Computed values

Within HSEsol, beta-magnesium molybdate [C2/m, monoclinic] is found to have a theoretical direct gap Eg^dir of 5.42 eV. As measured, MgMoO4 (C2/m) has an optical gap of 4.97 eV (the energy at which the edge's Urbach tails converge, from 100 to 500 K, by optical absorption, on a single crystal). Within evGW0, CdTl4I6 [P4/mnc, tetragonal] (cell and ions relaxed in r2SCAN+rVV10) is found to have a theoretical direct gap Eg^dir of 3.43 eV. Measurements on CdTl4I6 (P4/mnc) find a band gap of 2.8 eV. Within LC-ωPBE, tetragonal BiOBr [P4/nmm] (on the r2SCAN+rVV10 structure) is found to have a theoretical direct gap Eg^dir of 8.05 eV. Experimentally, BiOBr (P4/nmm) has a smallest direct gap of 3.0 eV (293 K, optical absorption). Within r2SCAN0, orthopyroxene-type manganese metagermanate is found to have a theoretical direct gap Eg^dir of 4.11 eV.